Computed values

compound; symmetry; method; volume [Å³/atom]; measured
cubic Laves phase Ir₂Ho; -; BEEF-vdW; 18; volume = 17.51 Å³/atom (diffraction)
L21 TiCo₂Si; -; AM05; 11; -
KB3O5; P21/c; MACE-MPA-0 (a learned potential that was trained on PBE), at its own relaxed structure and not DFT's; 13; -
YPtSb; F-43m; r2SCAN+D4; 24; volume = 23.05 Å³/atom (diffraction)
tetragonal NdTe₂ (neodymium ditelluride); P4/nmm; PBE; 31; volume = 29.30 Å³/atom (diffraction)
cubic Al₂₀Ti₂La; Fd3̄m; rev-vdW-DF2; 17; volume = 17.52 Å³/atom (298 K, diffraction)
Th3P4-type La₃Te₄; -; r2SCAN+rVV10; 32; volume = 31.79 Å³/atom (diffraction)
wurtz-stannite CdLi₂GeS₄; -; BLYP; 23; volume = 21.10 Å³/atom (296 K, diffraction)